Simulation summary

Within HSE12s, Co7 Ni5 (Pmm2) is found to have a computed band gap of 0.00 eV.

nickel titanium trioxide (NiTiO3) (R32) (-4.5% biaxial strain in the (0001) plane, other dimensions held) was studied in HSE06 (remark: not the ground state), where its net moment equals 0.40 μB/atom. Experiment gives unstrained NiTiO3 (R-3) a saturation moment per atom of 0.446 μB (in a saturating field, 1.5 K, pulsed-field magnetisation).